Ba₂MgN₆C₆O₆ (space group #148) was studied in DFT-HSE06, where its computed minimum direct energy gap equals 5.741 eV.

Hf6TlGaN (space group F-43m) was studied in DFT-r2SCAN, where its atomic volume equals 18.8 Å3/atom.

Within DFT-HSE06, Ba₂AgB₂Se₆ (space group #12) is found to have a density of states within about 0.4 eV of the Fermi energy of 0.102 states/eV per atom.

In3Ga4Sb3As4 (space group R3m) was studied in DFT-r2SCAN, where its mass density equals 5.487 g/cm3, its nearest-neighbor distance averaged over all atoms equals 2.567 Å, its lattice parameter a equals 4.282 Å, its unit-cell parameter c equals 73.64 Å and its ⟨dNN⟩ (Sb site, 4-fold coordination) equals 2.695 Å.

Mn₃P (space group #82) (ε_[001] = +1.6%, uniaxial) was studied in DFT-HSE06, where its net magnetization equals 2.27 μB/atom.

Within LAK, La₃YBiSb₃ (space group #38) is found to have a density of states within about 0.2 eV of the Fermi energy of 0.093 states/eV per atom.

Within DFT-r2SCAN, ZrAl3-type Pd₃In (ε_[001] = +0.5%, uniaxial) is found to have a lattice parameter a of 4.080 Å, a unit-cell parameter c of 15.44 Å, a mass density of 11.22 g/cm3, a nearest-neighbor distance averaged over all atoms of 2.802 Å, a distance from indium to the closest atom in its first coordination shell of 2.807 Å and a longest In bond length in the first coordination shell of 2.885 Å.

CrF₅ (chromium pentafluoride) (space group #12) (same cell size and shape as MoF₅) was studied in HSE06+D3(BJ), where its maximum atom-resolved spin moment equals 1.046 μ_B.

Within SevenNet-l3i5 (machine-learned potential), SrCaCoMoO₆ (space group #84) is found to have an atomic volume of 12.5 Å3/atom.

Ni₉ZnIn₂ (space group #123) was studied in DFT-PBEsol, where its net magnetization equals 0.22 μB/atom.

Within rVV10, MoMnRuZn (space group #216) is found to have a computed band gap of 0.00 eV.

RbGeCl₃ (rubidium germanium chloride) (space group #38) was studied in DFT-PBEsol, where its lowest optical phonon frequency at Γ (imaginary shown as negative) equals -86.06 cm^-1.

SnMoSe4 (space group C2/m) was studied in TASK, where its density of states within about 0.2 eV of the Fermi energy equals 0.441 states/eV per atom.

YSe (space group Fm-3m) (on the lattice of YS) was studied in DFT-r2SCAN, where its compression modulus equals 141 GPa. In the lab, YSe (Fm-3m) shows a bulk modulus of 82 GPa (powder, high-pressure energy-dispersive XRD).

Within AM05, YSc₃In₂N₆ (space group #38) is found to have an electron effective mass m* of 0.38 m_0.

antifluorite dimagnesium carbide was studied in PET-OMAD-S (machine-learned potential), where its compression modulus equals 96 GPa. In the lab, it shows a bulk modulus of 87 GPa (cubic).

Within MACE-MPA-0 (machine-learned potential), Mn₃Fe₂Co (space group #8) is found to have a lowest optical phonon frequency at Γ (imaginary shown as negative) of 83.07 cm^-1.

NaMnO₂ (sodium manganese dioxide) (space group #2) (same cell size and shape as AgMnO₂) was studied in DFT-HSE06, where its computed band gap equals 1.18 eV.

Within r2SCAN+rVV10, ordered W₀.₅Mo₀.₅AsBr (space group #156) is found to have a mh* (harmonic average over directions) of 3.510 m_0.

HfMn2Al5 (space group I4/mmm) was studied in DFT-r2SCAN, where its atomic volume equals 15.2 Å3/atom.

Within GFN1-xTB (tight binding), ordered Si₀.₅Ge₀.₃Sn₀.₂ (space group #8) (+1.5% strain along the [001] axis, no transverse cell relaxation) is found to have a strain energy of 2.337 meV per atom and a σ (uniaxial, tension positive) of 2.023 GPa.

Within DFT-r2SCAN, CaZnSiGeN₄ (space group #82) ((001) in-plane biaxial strain of -1%) is found to have a strain energy of 0.890 meV per atom and a mean in-plane stress (negative in compression) of -1.238 GPa.

Ca₂WSeO₈ (space group #13) (ε_[100] = +1.5%, uniaxial) was studied in DFT-PBEsol, where its electron effective mass m* equals 1.06 m_0.

VIr3 (space group Pm-3m) (at 2 GPa) was studied in BEEF-vdW, where its single-crystal elastic constant C44 equals 263.9 GPa, its ν (Hill average) equals 0.221, its longitudinal wave velocity of the polycrystalline aggregate equals 5.743 km s⁻¹, its shear sound speed (polycrystalline) equals 3.437 km s⁻¹ and its θD from the mean sound velocity equals 468.8 K.

VTiNbS₆ (space group #146) was studied in TASK, where its density of states within about 0.2 eV of the Fermi energy equals 0.295 states/eV per atom, its near-EF spin polarization equals 91.92 % and its maximum atom-resolved spin moment equals 1.700 μ_B.

Within PBEsol+D3(BJ), C₆N₄ (tetracyanoethylene) (space group #14) (remark: doubtful) is found to have a mh* (harmonic average over directions) of 2.188 m_0.

Within DFT-PBEsol, IrRh₂Fe₃Cu₂ (space group #69) is found to have an atomic volume of 12.4 Å3/atom.

Within DFT-r2SCAN, Cr₃W₆Mo₂ (space group #12) is found to have a heat of formation of 0.16 eV/atom.

ordered Mg₀.₅Zn₀.₅Al₂Se₄ (space group #160) was studied in DFT-PBEsol, where its atomic volume equals 21.7 Å3/atom.

ordered Ta₁.₇₅Nb₀.₂₅Au (space group #107) was studied in PET-OMat-S (machine-learned potential), where its atomic volume equals 17.9 Å3/atom.

α-magnesium sesquicarbide (biaxially strained by +2% in the (001) plane, cell otherwise fixed) was studied in LMBJ (remark: doubtful), where its mh* (harmonic average over directions) equals 1.422 m_0.

CrTaNbN₃ (space group #156) was studied in DFT-PBEsol, where its atomic volume equals 9.8 Å3/atom.